Simulation summary

## SnHfS4 (Cmmm)
PBE results
density of states within about 0.2 eV of the Fermi level: 0.063 states/eV per atom

## antifluorite Rb2O (Fm-3m)
PBE results
mean electron mass: 0.34 m_e

## inverse Heusler Ti2CoSi
LDA (VWN) results
largest spin moment on one atom: 1.306 μB

## WPbSi2O8 (Pmmm), at 7.5 GPa
PBE results
lattice constant a: 2.983 Å
lattice constant b: 6.422 Å
lattice constant c: 6.584 Å
density: 7.575 g/cm³
mean distance to the nearest neighbour: 1.875 Å
mean distance from the W site to its 6 nearest neighbours: 1.973 Å

## ScNbGe2F6 (Amm2), on the lattice of ScNbSn2F6
rVV10 results
computed band gap: 0.00 eV

## Al2SeS, free-standing 2D crystal
PET-MAD-S 1.6 (machine-learned potential) results
lowest optical phonon at the zone centre (negative if imaginary): 74.45 cm⁻¹

## In3GaAs2Bi2 (P-4m2)
MACE-MPA-0+D3(BJ) (machine-learned potential) results
lowest optical phonon at the zone centre (negative if imaginary): 34.51 cm⁻¹

## HfTi3O8 (Cmmm), -1.5% biaxial strain in the (100) plane
PBE+U results
mean electron mass: 0.84 m_e

## B20 MnSi (P213)
PBEsol results
volume: 11.3 Å³/atom
lab value: volume = 11.82 Å³/atom (diffraction)

## WMoS2Se2 (P-6m2), +1.5% uniaxial strain along [1-100], other dimensions held
PBE+D3(BJ) results
remark: without LO-TO splitting
top optical phonon: 420 cm-1

## t-HfO2
r2SCAN results
lowest optical phonon at the zone centre (negative if imaginary): 58.31 cm⁻¹

## MgSnO2 (P4mm), at 2 GPa
PBEsol+D3 results
mean electron mass: 0.56 m_e

## AlGaV2Se8 (C2), -1.5% biaxial strain in the (001) plane
PBEsol results
longest distance from Se to its first shell of neighbours: 2.424 Å
strain normal to the (001) plane: 1.060 %

## Ta3NbS7Se (P3m1), -1.5% biaxial strain in the (0001) plane
PBE+D3(BJ) results
strain normal to the (0001) plane: 0.763 %

## Mo4S5Se3 (Pm), -2.4% biaxial strain in the (001) plane
HSE06@PBE results
computed smallest direct gap: 1.505 eV

## MoW2N3 (P-62c), +2% biaxial strain in the (11-20) plane
PBEsol results
remark: doubtful
energy relative to the unstrained cell: 12.18 meV/atom